First-principles data

| compound | space group | method | remark | mean atomic volume [Å^3/atom] | measured |
|---|---|---|---|---|---|
| cubic Ag6AsO8Sb | P23, no. 195 | revTPSS | - | 15 | - |
| HfTiO4 | I41md | r2SCAN+D3(BJ)-ATM | - | 11 | - |
| In2GaAs2Sb | P3m1 | PBEsol | - | 28 | - |
| Ga6P3Sb2As | C2 | PET-OMAD-S (machine-learned potential) | - | 23 | - |
| spinel mercury indium sulfide | - | PET-MAD-S 1.6 (machine-learned potential) | - | 23 | volume = 22.57 Å³/atom (diffraction) |
| rhombohedral germanium selenide | - | r2SCAN | doubtful: it relaxed to a cell whose proportions differ from the given one's by over 8% | 24 | GeSe (Pnma): volume = 22.57 Å³/atom (diffraction) |
| VGeH | P-6m2 | PBE | - | 11 | - |
| orthorhombic Se4SnTi | Imma, no. 74 | PBE | - | 26 | - |